DFT results

Rh1 Si1 Ti1 [Pnma, #62] was studied in r2SCAN meta-GGA, where its theoretical energy gap equals 0.00 eV.

Al1 Cu1 Se4 Sn1 [I-4, #82] was studied in HSE06 hybrid DFT, where its volume per atom equals 25.4 Å³ per atom.

Within r2SCAN+rVV10 with the gap of HSE06, with independent particles, Cu1 In3 Sb2 Te2 [P-4m2, #115] is found to have an extinction coefficient k of the film at 193 nm of 2.16 and a n (film, λ = 193 nm) of 1.27.

Within derived from AMSET without the carriers' screening of phonons (r2SCAN's bands fitted to HSE06's, with spin-orbit coupling), and from the phonons' Boltzmann equation (r2SCAN), ordered AgGa0.5Al0.5S2 [I-4, #82] is found to have a figure of merit zT at 600 K and optimal electron doping, with κl scaled from its 300 K value of 0.4107.

Within HSE06 hybrid DFT, Al5 Sb3 Te3 [Cm, #8] is found to have a theoretical energy gap of 1.23 eV.

Ga4 Ge1 Sb2 Te1 [I-42m, #121] was studied in r2SCAN's bands fitted to HSE06's (with spin-orbit coupling), where its Eg of the adopted band structure in HSE06 with spin-orbit interaction equals 0.67 eV.

alpha-potassium carbonate was studied in r2SCAN meta-GGA, where its volume per atom equals 16.2 Å³ per atom. When K2CO3 (P21/c) is measured, the volume is 15.66 Å³/atom (diffraction).

Li2Cu3Ge [R-3m] was studied in Meep, on r2SCAN, where its wire-grid extinction ratio (ER) at λ = 248 nm equals 17.2 dB and its wire-grid transmission for the passed polarisation at 248 nm equals 42 %.

Within r2SCAN+rVV10, a (10-10) slab of Li3 Sn4 Zn2 [P6_3/mmc, #194] is found to have a work function φ of 3.94 eV.

Within HSE06, on the structure from r2SCAN+U, Ag2 Mn1 Ni1 O4 [P2/c, #13] is found to have an optical permittivity ε_opt of 6.92.

CuAu-ordered GaAs0.5P0.5 [P-4m2, #115] was studied in HSE06 hybrid DFT, where its lattice contribution to the thermal conductivity at room temperature, maximum over all directions (Boltzmann transport, HSE06) equals 48.51 W/m·K.

Hg4ZnTe5 [R3m] was studied in HSE06+D3, where its heat of formation equals -0.25 eV per atom.

half-Heusler TiPdSn was studied in r2SCAN meta-GGA, where its r2SCAN Boltzmann-transport lattice thermal conductivity κl along the best-conducting direction at room temperature equals 14.53 W/m·K.

MgGa2SnN4 [I-42m] (gap: HSE06, wavelength: 532, thickness: 500) was studied in r2SCAN meta-GGA, where its theoretical Kane energy at the minimum direct band gap equals 6.22 eV.

Within HSE06 hybrid DFT, K1 S2 Sb1 [P2_1/c, #14] is found to have a theoretical minimum vertical gap between the valence and conduction bands of 2.60 eV and a theoretical Eg (with SOC) of 2.56 eV. Experimentally, K1 S2 Sb1 (C2/c) has a band gap of 1.67 eV (polycrystal, 300 K, database entry flagged as not calculated).

Mg3 Ni2 Sc2 [Cmmm, #65] was studied in r2SCAN meta-GGA, where its heat of formation equals -0.27 eV per atom.

CrVO4-type gallium phosphate [Cmcm, #63] was studied in r2SCAN+U, where its magnetization M equals 0.00 μB/atom.

Ca1 Cu1 O3 Sr1 [Imm2, #44] was studied in r2SCAN+U, where its maximum local magnetic moment equals 0.54 μB, its net magnetization equals 0.00 T and its energy by which FM order is favored over the best competing order equals -179 meV per magnetic atom.

Within strained cells' stresses (r2SCAN), B1 Mg2 N3 Zn1 [P6_3/mmc, #194] is found to have a longitudinal modulus M passed to AMSET of 181 GPa.

Within r2SCAN+U, B2 Cu5 O10 Sn1 [P2_1/c, #14] is found to have a density of 5.55 g/cm3 and a formation energy with respect to competing phases of 22 meV atom⁻¹.

Within r2SCAN meta-GGA, Fe5GaGe2 [I4/mmm] is found to have an elastic shear modulus of 58 GPa and an E-modulus of 153 GPa.

Within r2SCAN meta-GGA, Co5 Mn1 [P-62m, #189] is found to have a volume per atom of 11.2 Å³ per atom.

O4 Y2 [C2/m, #12] was studied in HSE06 hybrid DFT, where its lattice contribution to the thermal conductivity at room temperature, maximum over all directions (Boltzmann transport, HSE06) equals 17.86 W/m·K and its increase in lattice thermal conductivity on isotopic purification at room temperature (HSE06) equals 0.04 %.

A (100) slab of clathrate-I Ba4Au3Si20 was studied in r2SCAN meta-GGA, where its surface energy per unit area equals 1.03 J/m2.